Simulation summary

1. monoclinic In$_{4}$N$_{3}$P (Cm): r2SCAN reflectance at 589 nm 23.89 %, refractive index at 589 nm 2.830, extinction coefficient at 589 nm 0.451, refractive index at 193 nm 2.125, extinction coefficient at 193 nm 1.611
2. tetragonal HfRhIn$_{5}$ (P4/mmm): PBEsol reflectance at 589 nm 54.46 %, refractive index at 589 nm 3.202, extinction coefficient at 589 nm 3.235, refractive index at 193 nm 0.823, extinction coefficient at 193 nm 2.426, lowest optical phonon at the zone centre (negative if imaginary) 71.14 cm⁻¹
3. HfMo2TiO8 (P2/m): PBEsol reflectance at 589 nm 10.28 %, refractive index at 589 nm 1.934, extinction coefficient at 589 nm 0.121, refractive index at 193 nm 2.260, extinction coefficient at 193 nm 0.927
4. NaLi2MoO4 (I-4): HSE06 reflectance at 589 nm 10.30 %, refractive index at 589 nm 1.945, extinction coefficient at 589 nm 0.000, refractive index at 193 nm 2.623, extinction coefficient at 193 nm 0.653
5. tetragonal NbCo$_{3}$Al$_{2}$ (P4/mmm): r2SCAN reflectance at 589 nm 53.07 %, refractive index at 589 nm 3.325, extinction coefficient at 589 nm 3.104, refractive index at 193 nm 1.703, extinction coefficient at 193 nm 2.332
6. tetragonal RhCo$_{3}$Ag$_{3}$Pt (P$\bar{4}$m2): PBEsol reflectance at 589 nm 69.93 %, refractive index at 589 nm 2.101, extinction coefficient at 589 nm 4.282, refractive index at 193 nm 1.145, extinction coefficient at 193 nm 1.515
7. orthorhombic Fr$_{3}$CsBrCl$_{3}$ (Amm2): HSE06+BSE reflectance at 589 nm 7.430 %, refractive index at 589 nm 1.749
8. MgAl2O4 spinel (Fd-3m), +1.5% uniaxial strain along [111]: r2SCAN reflectance at 589 nm 6.567 %, refractive index at 589 nm 1.689, extinction coefficient at 589 nm 0.000, refractive index at 193 nm 1.950, extinction coefficient at 193 nm 0.145 [experimental value: unstrained MgAl2O4 (Fd-3m): refractive index 1.712 (powder, at 589 nm, grain immersion in white light)]
9. tetragonal ThCuPO (P4/nmm): r2SCAN reflectance at 589 nm 41.72 %, refractive index at 589 nm 4.256, extinction coefficient at 589 nm 1.260, refractive index at 193 nm 2.495, extinction coefficient at 193 nm 1.751
10. rhombohedral PdCu (R$\bar{3}$m), at 6 GPa: r2SCAN reflectance at 589 nm 65.94 %, refractive index at 589 nm 2.142, extinction coefficient at 589 nm 3.909, refractive index at 193 nm 1.111, extinction coefficient at 193 nm 1.659
11. orthorhombic Ni$_{3}$CuAl$_{4}$ (Pmmm), using the Pt$_{3}$CuAl$_{4}$ cell parameters: r2SCAN reflectance at 589 nm 56.23 %, refractive index at 589 nm 2.645, extinction coefficient at 589 nm 3.300, refractive index at 193 nm 1.129, extinction coefficient at 193 nm 2.275
12. V2WAl (P42/mmc): r2SCAN reflectance at 589 nm 56.85 %, refractive index at 589 nm 3.881, extinction coefficient at 589 nm 3.486, refractive index at 193 nm 1.214, extinction coefficient at 193 nm 2.252
13. tetragonal TaCo$_{4}$Ti$_{5}$ (P4/mmm): PBEsol reflectance at 589 nm 54.01 %, refractive index at 589 nm 3.864, extinction coefficient at 589 nm 3.154, refractive index at 193 nm 0.736, extinction coefficient at 193 nm 2.304
14. rhombohedral HgS (R3m): TASK reflectance at 589 nm 22.17 %, refractive index at 589 nm 2.699, extinction coefficient at 589 nm 0.434, refractive index at 193 nm 1.662, extinction coefficient at 193 nm 0.804 [experimental value: HgS (cinnabar, P3121): refractive index 2.854 (at 589 nm)]
15. monoclinic Mo$_{2}$Ir$_{3}$Co$_{3}$ (Pm): PBEsol reflectance at 589 nm 66.51 %, refractive index at 589 nm 5.076, extinction coefficient at 589 nm 4.869, refractive index at 193 nm 0.975, extinction coefficient at 193 nm 2.512
16. tetragonal Zr$_{2}$GeSbTe$_{2}$ (P$\bar{4}$m2): r2SCAN+D3(BJ) reflectance at 589 nm 49.30 %, refractive index at 589 nm 4.193, extinction coefficient at 589 nm 2.472, refractive index at 193 nm 1.240, extinction coefficient at 193 nm 2.569